| compound | space group | case | functional | remark | result | measured |
|---|---|---|---|---|---|---|
| SnSc2Te | P6_3/mmc | - | r2SCAN+rVV10 | - | formation energy from the elements -1.0 eV per atom | - |
| CuPrCsTe3 | Cmcm | (011) surface | r2SCAN+rVV10 | - | workfunction 5.2 eV | - |
| Be2N3H3B2F4 | P3 | - | r2SCAN+rVV10 | - | computed E_g (direct) 4.31 eV | - |
| Ge4Si5O18 | C2/c | - | G0W0 with spin-orbit coupling | - | computed VBM–CBM gap 7.6 eV | - |
| GaIrSi | Aea2 | temperature: 900, bands: hse06, carriers: electrons, doping: 19 | perturbation theory (r2SCAN) | - | ε_∞ (AMSET input) 20.3 | - |
| CaSO4 | Pnma | - | a learned potential, harmonic, on a structure that the potential relaxed and DFT didn't | - | MLIP-predicted lowest ω_opt(Γ) (< 0 if imaginary) 1 cm⁻¹; highest zone-centre mode wavenumber from an ML force field neglecting LO/TO splitting 1259 cm⁻¹; minimum phonon frequency over cell-doubling q-points with a machine-learned interatomic potential (negative values denote imaginary frequencies) -77 cm⁻¹; largest imaginary phonon frequency from a machine-learning potential (given as negative, 0 if none) -77 cm⁻¹; upper limit of the phonon spectrum predicted by an ML potential 1268 cm⁻¹ | CaSO4 (Cmcm): highest zone-centre phonon = 1160 cm⁻¹ (Raman) |
| CdAs2 | I4_122 | (110) surface | DFT (r2SCAN) | - | specific surface energy 0.6 J/m^2 | - |
| Ti5O8 | Cm | - | DFT (r2SCAN) | - | formation energy from the elements -3.2 eV per atom | - |
| Pd3CaO6 | Cmmm | temperature: 300 | DFT (r2SCAN) | - | κ_L along c at 300 K (r2SCAN-BTE) 44.35 W/(m·K) | - |
| GaAl4As5 | Cmc21 | - | hybrid DFT (HSE06) | - | computed VBM–CBM gap 2.2 eV | - |
| Re2TlKO8 | P-1 | - | DFT (r2SCAN) | - | high-frequency dielectric constant 3.11; lowest optical phonon frequency ω_opt(Γ) 35 cm⁻¹; max. Gamma-point phonon frequency (incl. LO/TO splitting) 992 cm⁻¹ | - |
| BP | P6_3mc | temperature: 300 | Boltzmann equation in r2SCAN+rVV10 | - | mean phonon thermal conductivity κ_ph at 300 K calculated using r2SCAN with van der Waals corrections 354.1 W/(m·K); minimum over directions of the lattice thermal conductivity κ_l at 300 K from r2SCAN Boltzmann transport 260.36 W/(m·K); κ_L anisotropy (max/min) at 300 K from the r²SCAN phonon BTE 1.54; mean relative phonon linewidth at 300 K (BTE, r2SCAN) 0.15 %; wave-like tunneling fraction of the lattice thermal conductivity at 300 K from the Boltzmann transport equation with r2SCAN 0.09 % | BP (cubic, F-43m): thermal conductivity = 500 W/(m K) (298 K) |
| MnSrO3 | Pm-3m | - | DFT (r2SCAN) | - | formation energy from the elements -2.6 eV per atom | - |
| CrFeO3 | R3c | temperature: 300 | Boltzmann equation in r2SCAN+U | without scattering by spins | average lattice thermal conductivity at 300 K (r2SCAN+U) 22.0 W/(m·K); minimum over directions of the lattice thermal conductivity κ_l at 300 K from Boltzmann transport using r2SCAN with a Hubbard U correction 21.25 W/(m·K); ratio of κ_ph along the most conductive direction to that along the least conductive (300 K, Boltzmann equation, r²SCAN+U) 1.11 | - |
| TiCuGdLaO6 | P2_1 | - | r2SCAN+U | - | crystallographic density D_x 6.92 g cm⁻³ | - |
| MgCs2GeTe4 | C2 | - | DD-r2SCANH with spin-orbit coupling | - | DD-r²SCANH E_g(min. direct) − E_g(fundamental) 0.14 eV | - |
| Mo2VCa2RbCs2O12 | C2/c | - | DFT (r2SCAN) | - | net spin moment 0.0 μ_B/atom | - |
| KGeSb | Pnma | - | perturbation theory (r2SCAN) | - | ε_∞ (AMSET input) 6.4 | - |
| Pb2MnTeO6 | R3 | - | r2SCAN+U | - | bulk modulus B_0 100 GPa | - |
| AlCrO3 | R3c | (11-23) surface | r2SCAN+U | may be polar | specific surface energy 2.1 J/m^2 | - |
| TaKSe2 | P6_3/mmc | (10-13) surface | r2SCAN+rVV10 | may be polar | specific surface energy 0.7 J/m^2 | - |
| CoMoB | Pnma | - | DFT (r2SCAN) | - | r2SCAN square-wire resistivity ρ (w = 8 nm, T = 300 K) 55.9 μΩ-cm | - |
| CrAlLa3S7 | P6_3 | - | DFT (r2SCAN) | - | formation energy from the elements -2.0 eV per atom | - |
| CuTa3O8 | Pmma | - | r2SCANh | - | computed E_g (direct) 2.08 eV; computed E_g^SOC 1.99 eV; crystallographic density D_x 8.40 g cm⁻³; E_compound − E_competing phases 64 meV/atom | - |